Calculated properties

PNH3F (P21/c) was studied in r2SCAN+D4, where its crystal density equals 1.69 g/cm3 and its formation energy ΔE$_{cp}$ relative to the most competing phases equals 182 meV/atom.
cubic Cr$_6$NiPt (Pm$\bar{3}$) (no spin) was studied in r2SCAN, where its rigidity modulus equals 90 GPa and its elastic modulus (E) equals 241 GPa.
InTaS2 (P-6m2) was studied in r2SCAN+rVV10, where its crystal density equals 7.47 g/cm3, its formation energy ΔE$_{cp}$ relative to the most competing phases equals 42 meV/atom, its crystal binding energy relative to isolated atoms equals 5.27 eV/atom and its total density of states (TDOS) at E$_F$ equals 0.41 per eV per atom.
triclinic BaRhF$_7$ (P$\bar{1}$) was studied in r2SCAN, where its F$_2$ release energy equals 0.92 eV per molecule and its first-stage gravimetric F$_2$ release capacity equals 5.1 %.
Within r2SCAN+rVV10, monoclinic BaAl$_2$TiO$_6$ (C2/m) is found to have a formation energy of -3.3 eV/atom.
orthorhombic Sr$_2$PtH$_5$ (Cmmm) was studied in r2SCAN, where its cell volume per atom equals 14 A^3/atom.
Within r2SCAN, hexagonal Na$_6$LiS$_3$Br (P6$_3$mc) is found to have a formation energy of -1.4 eV/atom.
Within r2SCAN+rVV10, RbRhPb3 (P63/mmc) is found to have a formation energy of -0.2 eV/atom.
Within r2SCAN+rVV10, Ba2CuO4 (I4/mmm) is found to have a crystal density of 6.52 g/cm3, a formation energy ΔE$_{cp}$ relative to the most competing phases of 50 meV/atom, a crystal binding energy relative to isolated atoms of 4.84 eV/atom and a total density of states (TDOS) at E$_F$ of 0.35 per eV per atom.
Within r2SCAN, Ba2InOsO6 (Fm-3m) is found to have a crystal density of 8.03 g/cm3, a formation energy ΔE$_{cp}$ relative to the most competing phases of -50 meV/atom and a crystal binding energy relative to isolated atoms of 5.39 eV/atom.
Within r2SCAN, Co4Be11Si3 (P3m1) is found to have a crystal density of 4.53 g/cm3, a formation energy ΔE$_{cp}$ relative to the most competing phases of 43 meV/atom, a crystal binding energy relative to isolated atoms of 4.33 eV/atom and a total density of states (TDOS) at E$_F$ of 0.32 per eV per atom.
orthorhombic MnRhGe (Pnma) was studied in r2SCAN+rVV10, where its formation energy equals -0.5 eV/atom.
Within r2SCAN, Cr2WN4 (Fd-3m) is found to have a cell volume per atom of 10 A^3/atom.
Within r2SCAN, rhombohedral Ca$_2$MgNi$_7$B$_2$ (R3m) is found to have a crystal density of 5.96 g/cm3, a formation energy ΔE$_{cp}$ relative to the most competing phases of 239 meV/atom, a crystal binding energy relative to isolated atoms of 4.31 eV/atom and a total density of states (TDOS) at E$_F$ of 0.58 per eV per atom.
orthorhombic WOsB (Pnma) was studied in PBE, where its formation energy equals 0.0 eV/atom.
Within rev-vdW-DF2, tetragonal BeSnF$_4$ (P4/n) is found to have a cell volume per atom of 13 A^3/atom.
cubic K$_2$LiWCl$_6$ (Fm$\bar{3}$m) was studied in r2SCAN+rVV10, where its crystal density equals 3.34 g/cm3, its formation energy ΔE$_{cp}$ relative to the most competing phases equals 55 meV/atom and its crystal binding energy relative to isolated atoms equals 3.71 eV/atom.
Within r2SCAN+rVV10, trigonal Ni$_2$PdF$_6$ (P$\bar{3}$1m) is found to have a bulk modulus B of 110 GPa.
tetragonal RbZn$_4$SiSb$_2$ (P4/mmm) was studied in r2SCAN+rVV10, where its crystal density equals 5.41 g/cm3, its crystal binding energy relative to isolated atoms equals 2.40 eV/atom and its total density of states (TDOS) at E$_F$ equals 0.275 per eV per atom.
cubic HoIn (Pm$\bar{3}$m) was studied in r2SCAN, where its cell volume per atom equals 26 A^3/atom. Measurements on it find a volume of 26.88 Å³/atom (diffraction).
orthorhombic KV$_2$O$_4$ (Immm) was studied in r2SCAN+U, where its calculated energy band gap equals 0.0 eV.
tetragonal Zr$_2$FeCoIr$_4$B$_2$ (P4/mbm) was studied in r2SCAN, where its cell volume per atom equals 13 A^3/atom.
orthorhombic YSiB$_2$ (Pbam) was studied in r2SCAN, where its formation energy equals -0.5 eV/atom.
Within HSE06, rhombohedral La$_2$ScAlO$_6$ (R$\bar{3}$) is found to have a calculated energy band gap of 6.1 eV.